DFT results

r²SCAN gives Sr3TiIrO7 in I4mm a volume of 13.1 Å³/atom.
r²SCAN predicts that Y2SnF8 in C2/m has a volume of 13.3 Å³/atom.
r2SCAN+U gives SrIn2UBr8 in P-1 a volume of 39.0 Å³/atom.
r2SCAN+rVV10 predicts that C10H14Cu2N4O8 in P-1 has a volume of 8.9 Å³/atom.
r²SCAN predicts that TiNiPdIn in F-43m has a volume of 15.3 Å³/atom.
r²SCAN predicts that Na3Y2MnSe6 in C2/m has a volume of 24.3 Å³/atom.
r²SCAN gives RuRh2Pt in P4/mmm a volume of 14.0 Å³/atom.
r2SCAN+rVV10 predicts that BaSrMgRh in R3m has a volume of 36.3 Å³/atom.
r2SCAN+rVV10 gives C3H5N5O2 in C2/c a volume of 9.2 Å³/atom. In experiments on it, the volume is 10.10 Å³/atom (296 K, diffraction).
r2SCAN+rVV10 predicts that ordered SnSe0.5S0.5 in Pmc2_1 has a volume of 25.9 Å³/atom.
r²SCAN gives Ce2UN3 in Immm a volume of 15.7 Å³/atom.
r²SCAN gives Ba2SmRuO6 in Fm-3m a volume of 15.1 Å³/atom.
r²SCAN predicts that MgCuAs in P6_3mc has a volume of 16.3 Å³/atom. Experimentally, MgCuAs (P4/nmm) has a volume of 16.31 Å³/atom (diffraction).
r²SCAN predicts that Sc4SeS4 in C2/m has a volume of 20.3 Å³/atom.
r2SCAN+rVV10 gives PuI2Br in Immm a volume of 41.4 Å³/atom.
r2SCAN+rVV10 predicts that C24H32O5 in P1 has a volume of 8.6 Å³/atom.